Relaxed structures from a DFT study of Ta on Zn's site in ZnTe (F-43m)

They can include metastable forms and reference structures, such as a clean host or a free molecule. Learned potentials proposed many of the starting structures, and made any amorphous part.

A periodic cell (TaTe27Zn26, charge -2, net moment 1 μB), relaxed in DD-RSH-CAM:
54
Lattice="9.1221 0 -9.1221 0 9.1221 -9.1221 9.1221 9.1221 0" pbc="T T T"
Zn 15.093 15.149 -18.152
Te 16.73 16.764 -16.873
Te 10.548 10.571 -16.816
Te 13.634 13.567 -16.659
Zn 18.175 15.263 -15.298
Zn 12.174 9.259 -15.195
Zn 15.247 18.166 -15.246
Zn 15.113 12.042 -15.076
Te 10.612 7.619 -13.753
Te 16.701 13.719 -13.755
Te 7.577 10.648 -13.705
Te 10.727 13.558 -13.734
Te 13.665 16.738 -13.697
Te 13.824 10.382 -13.551
Zn 9.232 15.137 -12.281
Zn 9.148 3.127 -12.193
Zn 12.153 6.14 -12.199
Zn 9.13 9.143 -12.189
Zn 12.306 12.035 -12.247
Zn 15.183 15.188 -12.182
Zn 12.115 18.166 -12.117
Te 16.329 10.933 -11.053
Te 10.653 4.609 -10.652
Te 7.58 7.617 -10.668
Te 4.544 10.646 -10.672
Te 10.647 10.657 -10.656
Te 7.592 13.743 -10.659
Te 13.626 13.71 -10.658
Te 13.66 7.574 -10.634
Te 10.491 16.761 -10.633
Ta 17.867 9.412 -9.499
Zn 12.072 15.257 -9.201
Zn 12.109 3.012 -9.13
Zn 6.067 3.108 -9.097
Zn 9.115 6.124 -9.131
Zn 6.058 9.139 -9.117
Zn 12.192 9.139 -9.135
Zn 9.104 12.194 -9.143
Te 7.594 4.608 -7.595
Te 4.49 7.619 -7.637
Te 10.649 7.626 -7.603
Te 13.709 10.645 -7.594
Te 7.589 10.659 -7.603
Te 10.638 13.686 -7.607
Zn 9.117 3.019 -6.136
Zn 6.034 6.13 -6.1
Zn 12.157 6.072 -6.092
Zn 9.117 9.143 -6.064
Zn 12.148 12.134 -6.092
Te 4.537 4.565 -4.582
Te 7.632 7.55 -4.612
Te 10.646 10.644 -4.532
Zn 6.084 3.077 -3.043
Zn 7.17 8.081 -2.002

A periodic cell (TaTe27Zn26, charge -2, net moment 3 μB), relaxed in DD-RSH-CAM with forces of up to 0.13 eV/Å left:
54
Lattice="9.1221 0 -9.1221 0 9.1221 -9.1221 9.1221 9.1221 0" pbc="T T T"
Te 10.524 10.573 -16.843
Te 16.709 16.714 -16.794
Te 13.65 13.582 -16.67
Zn 18.205 15.249 -15.257
Zn 12.135 9.29 -15.231
Zn 15.233 18.211 -15.226
Zn 15.104 12.038 -15.082
Te 16.7 13.71 -13.765
Te 10.628 7.626 -13.747
Te 7.592 10.657 -13.702
Te 10.712 13.574 -13.72
Te 13.669 16.735 -13.697
Te 13.795 10.384 -13.58
Zn 12.297 12.032 -12.26
Zn 9.116 3.143 -12.16
Zn 12.139 6.128 -12.192
Zn 9.133 9.134 -12.186
Zn 15.189 15.173 -12.179
Zn 12.139 18.212 -12.134
Te 16.34 10.931 -11.042
Te 7.579 7.609 -10.668
Te 4.544 10.656 -10.654
Te 10.642 10.659 -10.657
Te 7.589 13.745 -10.661
Te 13.611 13.706 -10.663
Te 10.575 16.712 -10.657
Te 10.649 4.597 -10.642
Te 13.63 7.585 -10.642
Ta 17.898 9.289 -9.469
Zn 9.095 12.193 -9.153
Zn 12.116 15.246 -9.164
Zn 12.094 3.018 -9.098
Zn 6.097 3.128 -9.133
Zn 15.081 6.05 -9.057
Zn 9.118 6.119 -9.128
Zn 6.061 9.132 -9.115
Zn 12.179 9.142 -9.136
Te 7.605 4.592 -7.599
Te 4.5 7.626 -7.618
Te 10.652 7.625 -7.6
Te 7.589 10.66 -7.607
Te 13.714 10.659 -7.612
Te 10.632 13.69 -7.616
Zn 9.15 3.019 -6.15
Zn 6.049 6.12 -6.111
Zn 12.154 6.06 -6.096
Zn 9.117 9.145 -6.075
Zn 12.15 12.146 -6.096
Te 4.54 4.567 -4.582
Te 7.622 7.568 -4.631
Te 10.634 10.66 -4.534
Zn 9.202 6.039 -3.166
Zn 6.085 3.075 -3.039
Zn 7.141 8.095 -2.011
